In the lab, ZnMoO4 (P2/c) shows a highest zone-centre phonon of 878 cm⁻¹ (powder, FT-Raman). When ZnMoO4 [P21/c] is calculated with r²SCAN (remark: without LO-TO splitting), the maximum zone-center phonon frequency (no LO-TO splitting) is 949 cm^-1.
We ran r²SCAN on Tb(SO4)F·H2O [P21/c, #14] (remark: without LO-TO splitting) and found that its maximum zone-center phonon frequency (no LO-TO splitting) is 3689 cm^-1.
We ran r²SCAN on NaErS2O8 [P21/m, #11] (remark: without LO-TO splitting) and found that its maximum zone-center phonon frequency (no LO-TO splitting) is 1290 cm^-1.
When Pb3Bi2S6 [C2/m] is calculated with r²SCAN+rVV10 (remark: without LO-TO splitting), the maximum zone-center phonon frequency (no LO-TO splitting) is 291 cm^-1.